DFT results

[DFT-r2SCAN] A15 V3Pt (Pm-3n): lattice parameter a = 4.783 Å, ρ = 10.56 g/cm³, mean NN distance = 2.462 Å, minimum first-shell coordination distance d_min of V = 2.392 Å, longest V bond length in the first coordination shell = 2.929 Å [measured: a = 4.814 Å (diffraction)]
[DFT-r2SCAN] PtNiAl2 (I-4m2): lattice parameter a = 3.615 Å, c-axis lattice parameter = 8.084 Å, ρ = 9.676 g/cm³, mean NN distance = 2.556 Å
[DFT-HSE06] ZnNa4As2 (R-3m): lattice parameter a = 5.108 Å, c-axis lattice parameter = 25.30 Å, ρ = 2.677 g/cm³, mean NN distance = 2.698 Å, minimum first-shell coordination distance d_min of As = 2.301 Å, longest As bond length in the first coordination shell = 2.301 Å
[DFT-r2SCAN] In4CuAu (P4/mmm): lattice parameter a = 4.531 Å, c-axis lattice parameter = 6.508 Å, ρ = 8.944 g/cm³, mean NN distance = 2.759 Å, minimum first-shell coordination distance d_min of Au = 2.837 Å, longest Au bond length in the first coordination shell = 2.837 Å